ZnSnPSb (space group Pmm2, #25), on the lattice of ZnSnPAs | GGA-PBE | theoretical E_g: 0.00 eV
ordered Ge0.7Si0.3 (space group R3m, #160) | GGA-PBE | formation energy from the elements: 0.02 eV/atom
BaCaSn2O6 (space group P4/mmm, #123) | MS2 (remark: doubtful: it includes the strain energy of another functional's geometry) | formation energy from the elements: -2.39 eV/atom
Sr2TiSnO6 (space group I4/m) | LDA+U | volume per atom: 12.4 A^3/atom
MgAu4Sn (space group F-43m, #216) | SevenNet-0 (machine-learned potential) | lowest optical-branch frequency at the BZ center (negative for an imaginary mode): -36.58 cm^-1
ordered GaTe0.5Se0.5 (space group P-6m2, #187), -1.2% biaxial strain in the (0001) plane | PBE+D3(BJ) | volume per atom: 26.8 A^3/atom
Ba3Nb2SnO9 (space group P4/mmm, #123), at 4 GPa | optB88-vdW | density of electronic states g(E) within roughly 0.4 eV on either side of the Fermi level: 0.184 states/eV per atom
Cu2PbGeS4 (space group I-4), +2.4% biaxial strain in the (001) plane | PET-MAD-S 1.6 (machine-learned potential) (remark: without LO-TO splitting) | top zone-centre optical mode: 327 cm^-1
Ba3HfZr2O9 (space group Cmmm, #65) | SevenNet-0 (machine-learned potential) | volume per atom: 15.2 A^3/atom
Pb5C4Ge (space group R3m, #160) | LDA | formation energy from the elements: 1.28 eV/atom
Ti3WGe3Si5 (space group P2, #3) | r2SCAN+rVV10 (remark: doubtful: it includes the strain energy of another functional's geometry) | formation energy from the elements: -0.38 eV/atom
ordered Sn0.5Si0.5O2 (space group P2, #3) | SevenNet-l3i5+D3(BJ) (machine-learned potential) | formation energy from the elements: -2.09 eV/atom
LaIn3B4O12 (space group R32, #155) | GGA-PBE | formation energy from the elements: -2.30 eV/atom
Pb2TiNbO6 (space group P4/mmm, #123), -4.5% uniaxial strain along [110] | PW91 (remark: doubtful) | E_strain: 15.09 meV/atom
InGaAl2N4 (space group P3m1, #156) | r²SCAN (remark: without LO-TO splitting) | top zone-centre optical mode: 823 cm^-1
Hf2TiVO8 (space group C2/m), -0.8% biaxial strain in the (001) plane | PET-OMat-S (machine-learned potential) | E_strain: 1.380 meV/atom | average in-plane stress (σ_xx + σ_yy)/2 (tensile > 0): -2.401 GPa
In2PAs (space group P-4m2) | GFN1-xTB (tight binding) (remark: without LO-TO splitting) | top zone-centre optical mode: 327 cm^-1
RuMoN2 (space group R-3m) | GGA-PBE | calculated density: 9.383 g/cm^3 | average nearest-neighbor distance ⟨d_NN⟩: 2.151 angstrom | unit-cell parameter a: 3.196 angstrom | length of lattice vector c: 13.51 angstrom | average Ru-site bond length (6 nearest neighbors): 2.141 angstrom
Ca3Hg3As2P (space group P-6) | GGA-PBE | volume per atom: 24.4 A^3/atom
Pb2ZrTiO6 (lead zirconate titanate 50/50) (space group P4/mmm, #123) | LDA | harmonic average of the effective mass of holes over crystal directions: 0.414 m0
Co2OS (space group R-3m, #166), no spin | r²SCAN (remark: doubtful) | density of electronic states g(E) within roughly 0.4 eV on either side of the Fermi level: 0.785 states/eV per atom
SrSnBi2 (space group I4/mmm), -1.6% uniaxial strain along [110] | PET-OMAD-S (machine-learned potential) | volume per atom: 29.9 A^3/atom
Co4MgGe (space group P-6m2, #187) | GGA-PBE | unit-cell parameter a: 4.145 angstrom | length of lattice vector c: 4.926 angstrom | calculated density: 7.537 g/cm^3 | average nearest-neighbor distance ⟨d_NN⟩: 2.412 angstrom
TaWS2Se2 (space group P3m1) | PBE+D3(BJ) | formation energy from the elements: -0.85 eV/atom
LaAlTa2O8 (space group C2, #5), +2% biaxial strain in the (100) plane, other dimensions held | r²SCAN | electron effective mass: 1.11 m0
NaGaSi2O6 (space group C2/c, #15), +2.25% uniaxial strain along [100], other dimensions held | GGA-PBE | average nearest-neighbor distance ⟨d_NN⟩: 1.748 angstrom | minimum first-shell distance around Na: 2.428 angstrom | longest Na bond length in the first coordination shell: 2.462 angstrom
ordered Ge0.5Si2.5N4 (space group Pm, #6), -3% biaxial strain in the (010) plane | r²SCAN | electron effective mass: 0.49 m0
C (space group Fd-3m), -0.75% biaxial strain in the (111) plane | AIREBO (force field) | volume per atom: 5.5 A^3/atom [experiment: unstrained C (Fd-3m): volume = 5.67 Å³/atom (283 K, diffraction)]
CsRb3Cl2Br2 (space group I4/mmm) | SevenNet-0 (machine-learned potential) | formation energy from the elements: -1.94 eV/atom
ZrMoN2 (space group R-3m, #166) | GGA-PBE | density of electronic states g(E) within roughly 0.2 eV on either side of the Fermi level: 0.544 states/eV per atom | ⟨v_F⟩: 4.769 10⁵ m/s
BaSnBr4 (space group P4/nmm), on the lattice of PbSnBr4 | HSE06@PBE | theoretical E_g: 3.34 eV
HfNb2MoN4 (space group Cm, #8) | PET-MAD-S 1.6 (machine-learned potential) | formation energy from the elements: -1.23 eV/atom